DFT results

At the PBEsol level, LaZn2GaGe (Imm2) shows a volume of 19 Å³ per atom.
According to PET-OMAD-S (machine-learned potential), ZrWSiGe (Pmm2, no. 25) has a volume of 17 Å³ per atom.
According to PET-OMat-S+D3(BJ) (machine-learned potential), AuGaTe2 (P1) has a volume of 28 Å³ per atom.
At the PET-MAD-S 1.6 (machine-learned potential) level, HgPb5Se3Te3 (P3m1, no. 156) shows a volume of 31 Å³ per atom.
At the GFN1-xTB (tight binding) level, Ga4In3P4As3 (R3m, no. 160) shows a volume of 24 Å³ per atom.
At the r2SCAN level, ordered Sn0.25Si0.75 (Pmma, no. 51) (-3% uniaxial strain along [001]) shows a volume of 23 Å³ per atom.
At the LDA level, ordered Ge0.25Si0.75 (Pmmn, no. 59) (-1.5% biaxial strain in the (001) plane) shows a volume of 20 Å³ per atom.
At the HSE06 level, HgNa2SiTe4 (I-42m, no. 121) shows a volume of 36 Å³ per atom.
At the PBEsol level, SnZnCu2S3Se (P1, no. 1) (-1% uniaxial strain along [010]) shows a volume of 20 Å³ per atom.
At the WC level, CuPtW (P4/nmm, no. 129) (+2% biaxial strain in the (110) plane) shows a volume of 14 Å³ per atom.
At the vdW-DF3-opt1 level, Ir2PtNiAl2 (P4mm) shows a volume of 13 Å³ per atom.
At the PBEsol level, Mg3Te2S (Cc, no. 9) (at 1.5 GPa) shows a volume of 28 Å³ per atom.
At the PBEsol level, MoMnFeAl (P4mm) (+2.4% biaxial strain in the (100) plane) shows a volume of 13 Å³ per atom.
Measurements on CuAu3 (Pm-3m) find a volume of 15.76 Å³/atom (diffraction). At the EAM (force field) level, CuAu3 (P4/mmm, no. 123) shows a volume of 16 Å³ per atom.
At the PBEsol level, SnZnAu2La (F222, no. 22) shows a volume of 22 Å³ per atom.
At the HSE12s+SOC level, Cd2LaCa (Fm-3m, no. 225) shows a volume of 30 Å³ per atom.
Measurements on unstrained KF (Fm-3m) find a volume of 19.11 Å³/atom (diffraction). According to HSE06, carobbiite (KF) (-0.8% biaxial strain in the (111) plane) has a volume of 19 Å³ per atom.
According to r2SCAN, ordered Sn0.5Ge0.25Si0.25 (P-6m2, no. 187) has a volume of 28 Å³ per atom.
At the vdW-DF2 level, Al5Ag3 (P2/m, no. 10) shows a volume of 18 Å³ per atom.
At the HSE06 level, AlCuCoIr (F-43m, no. 216) shows a volume of 13 Å³ per atom.
According to MACE-MPA-0 (machine-learned potential), Ba2SrMn2O8 (R-3m) (+0.75% biaxial strain in the (0001) plane) has a volume of 16 Å³ per atom.
According to r2SCAN+D3(BJ), NbTaO2Br4I2 (Cm, no. 8) has a volume of 28 Å³ per atom.
According to SevenNet-l3i5 (machine-learned potential), VNbN (P4/nmm, no. 129) has a volume of 12 Å³ per atom.
At the PBEsol level, Cs2TaOCl5 (I4mm) shows a volume of 29 Å³ per atom.